In experiments on GaN (P63mc), the Debye temperature is 653 K (single crystal, from elastic constants, average of measured single-crystal elastic constants). In experiments on GaN (wurtzite, P63mc), the zone-centre LO phonon is 740 cm⁻¹ (single crystal, 298 K, E1, Raman scattering). At the DFT-r2SCAN level, B1 gallium mononitride shows a maximum phonon frequency of 674 1/cm, a maximum longitudinal phonon frequency at the Gamma point of 673 1/cm, a centroid of the phonon DOS of 334 1/cm, a Debye temperature from the mean lattice vibrational frequency of 640 K, a width of the widest forbidden frequency range between phonon bands of 0 1/cm and a ZPE of 62.1 meV/atom. At the DFT-r2SCAN level, LaY2TaO7 (space group Cmcm) shows a frequency of the most intense Raman mode of 356 1/cm, a percent area of the most intense Raman band of 22, an absolute Raman scattering efficiency of the strongest line of 110 ×10⁻⁹ per cm per sr, a Raman efficiency summed over all modes of 520 ×10⁻⁹ per cm per sr and an average high-frequency dielectric constant ε_∞ of 4.29. At the DFT-HSE06 level, Er2O14S2Te2Zn (space group P-1) shows an ε_inf of 3.17, an index of refraction of 1.78, a birefringence of 0.095, a normal-incidence reflectivity from ε_∞ of 0.079 and a high-frequency polarizability α_∞ of 28.1 Å³ per formula unit. According to HSE06 + spin-orbit coupling, holes in the valence band of silicon(II) sulfide (SiS) (space group Cmc21) has a thermoelectric power (TEP) at 300 K with doping of 1e+18 per cubic centimetre of 457 μV K⁻¹, a thermoelectric power (TEP) at 300 K with doping of 1e+19 per cubic centimetre of 262 μV K⁻¹, a thermoelectric power (TEP) at 300 K with doping of 1e+20 per cubic centimetre of 96 μV K⁻¹ and a thermoelectric power (TEP) at 300 K with doping of 1e+21 per cubic centimetre of 24 μV K⁻¹. According to HSE06 + spin-orbit coupling, mobile electrons in Cu2MgS3SeSi (space group Cm) has a peak relaxation-time-normalized power factor at 300 K of 10 ×10¹⁰ W/(m K² s), a peak relaxation-time-normalized power factor at 600 K of 33 ×10¹⁰ W/(m K² s) and a peak relaxation-time-normalized power factor at 900 K of 62 ×10¹⁰ W/(m K² s). At the DFT-r2SCAN level, BaF11LiZr2 (space group I4/m) shows a √⟨u²⟩ per Cartesian component for Li at 0 K of 0.089 Å, a √⟨u²⟩ per Cartesian component for Ba at 0 K of 0.040 Å, a √⟨u²⟩ per Cartesian component for Zr at 0 K of 0.034 Å and a √⟨u²⟩ per Cartesian component for F at 0 K of 0.062 Å. At the DFT-r2SCAN level, B11 TiAg (space group P4/nmm) shows a √⟨u²⟩ per Cartesian component for Ti at 0 K of 0.042 Å and a √⟨u²⟩ per Cartesian component for Ag at 0 K of 0.040 Å. At the r2SCAN+U level, AsCrO6Ti (space group P-31c) (absolute temperature 300 K) shows a frequency below which phonons contribute 50% of κ_L of 91 1/cm and a frequency below which phonons contribute 90% of κ_L of 224 1/cm.